Computed values

* Mn1 Ni3 (space group #221): LDA volume per atom 10.3 A^3/atom [measured: volume 11.60 Å³/atom (diffraction)]
* Ba2 N2 O12 Si6 Sr1 (space group #143), at 6 GPa: MACE-MPA-0 (machine-learned potential) volume per atom 13.0 A^3/atom
* Al4 C1 Hf8 N3 (space group #164), +4.5% (0001) biaxial strain: PBEsol volume per atom 16.5 A^3/atom
* Ge2SbPTe5 (space group P3m1): LDA volume per atom 26.2 A^3/atom
* LaLuO3 (space group P-3m1): MACE-MPA-0+D3(BJ) (machine-learned potential) volume per atom 14.2 A^3/atom
* Co3 Ga2 Mn3 N2 (space group #47), -1% (100) biaxial strain: PBEsol volume per atom 10.0 A^3/atom
* In5NSb4 (space group R3m): PW91 volume per atom 32.7 A^3/atom
* C2 Si1 W1 (space group #186), ε_[0001] = -1.5%, uniaxial: MACE-MPA-0 (machine-learned potential) volume per atom 11.6 A^3/atom
* Fe1 Mn1 Ni3 Pd3 (space group #25), ε_[001] = +0.8%, uniaxial: PET-OMat-S (machine-learned potential) volume per atom 13.1 A^3/atom
* L12 Pt3In (space group Pm-3m): r2SCAN volume per atom 16.2 A^3/atom [measured: volume 15.86 Å³/atom (diffraction)]
* As2 Ga3 P1 (space group #8), ε_[010] = +2%, uniaxial: MACE-MPA-0 (machine-learned potential) volume per atom 22.9 A^3/atom
* TaMo3S5Se3 (space group Pm), -0.75% uniaxial strain along [001]: optB88-vdW volume per atom 19.9 A^3/atom
* 15R-ZnS (space group R3m): PBE volume per atom 20.3 A^3/atom [measured: volume 19.85 Å³/atom (15-layer polytype, diffraction)]
* Au1 Cu1 Ga2 O4 (space group #187), at 6 GPa: r2SCAN volume per atom 11.2 A^3/atom
* Al1 Bi2 O6 Ti1 (space group #225), at 3 GPa: PET-OMat-S (machine-learned potential) volume per atom 11.5 A^3/atom
* Ag1 Rh1 Si2 (space group #31), at 6 GPa: PET-OMat-S (machine-learned potential) volume per atom 14.7 A^3/atom